Q: What does PBE give for the (110) surface of carbon (Fd-3m) (hydrogen-terminated film, 7.5 Å thick) (remark: doubtful)?
A: The theoretical minimum direct band gap is 3.610 eV.
Experimentally, bulk C (diamond, Fd-3m) has a smallest direct gap of 7.12 eV (natural diamond, onset of direct absorption, optical absorption).

Q: What does HSE06 give for the (11-20) surface of beta-disodium disulfide (P6<sub>3</sub>/mmc) (film 6.7 angstroms in thickness)?
A: The theoretical minimum direct band gap is 2.486 eV.

Q: What does r²SCAN+D3(BJ) give for the (11-20) surface of Zn<sub>2</sub>STe (P3m1) (film 4.0 angstroms in thickness)?
A: The theoretical minimum direct band gap is 3.429 eV.

Q: What does HSE06@PBE give for a two-dimensional (2D) nanosheet of β-gallium monosulfide (P6<sub>3</sub>/mmc) (number of layers: 3)?
A: The theoretical minimum direct band gap is 2.808 eV.
In the lab, bulk GaS (P63/mmc) shows a smallest direct gap of 2.8 eV (298 K, approximate one-photon absorption edge).

Q: What does PBE+D3(BJ) give for a two-dimensional (2D) nanosheet of Ga<sub>4</sub>Te<sub>2</sub>SeS (Cm) (number of layers: 2)?
A: The theoretical minimum direct band gap is 1.190 eV.

Task: estimate the PBE+D3(BJ) result for a two-dimensional (2D) nanosheet of 4H-stannic selenide (number of layers: 2).
Answer: theoretical minimum direct band gap 0.902 eV
Experimentally, bulk SnSe2 (CdI2 type, P-3m1) has a smallest direct gap of 1.62 eV (single crystal, 300 K, forbidden direct transitions, optical absorption edge).

Task: estimate the LDA result for the (11-20) surface of HgCd<sub>2</sub>SeTe<sub>2</sub> (P3m1) (film 4.5 angstroms in thickness).
Answer: theoretical minimum direct band gap 1.696 eV

Task: estimate the HSE06@PBE result for the (010) surface of K<sub>5</sub>RbCl<sub>6</sub> (C2/m) (film 13.4 angstroms in thickness).
Answer: theoretical minimum direct band gap 5.658 eV

Q: What does HSE06 give for a (10-10) film of ZnSe (about 10 Å thick)?
A: The theoretical minimum direct band gap is 2.846 eV.

Q: What does PBE give for β-gallium sesquioxide (C2/m)?
A: The theoretical minimum direct band gap is 2.214 eV.
In the lab, Ga2O3 (C2/m) shows a smallest direct gap of 4.76 eV (β, monoclinic).

Q: What does HSE06@PBE give for the (001) surface of rock-salt AgCl (Fm-3m) (8.4 Å film)?
A: The theoretical minimum direct band gap is 4.050 eV.
Experiment gives bulk AgCl (Fm-3m) a smallest direct gap of 5.1 eV (roughly, at an unstated temperature, from the absorption edge).

Task: estimate the revPBE result for the (001) surface of hafnium titanate (P2/c) (film 7.7 angstroms in thickness).
Answer: theoretical minimum direct band gap 2.199 eV

Task: estimate the PBEsol+D3 result for Ga<sub>3</sub>PAs<sub>2</sub> (I-4m2).
Answer: theoretical minimum direct band gap 0.896 eV

Task: estimate the HSE06@PBE result for 2H-stannic sulfide.
Answer: theoretical minimum direct band gap 2.606 eV
In the lab, it shows a smallest direct gap of 2.88 eV (CdI2 type, single crystal, forbidden direct transitions, optical absorption).

Q: What does HSE06+D4 give for the (100) surface of Mg3Zn2O5 (C2/m) (8.6 Å film)?
A: The theoretical minimum direct band gap is 0.540 eV.

Task: estimate the HSE06@PBE result for the (010) surface of Li3AlGa2S3Se3 (Cm) (11.0 Å film).
Answer: theoretical minimum direct band gap 3.252 eV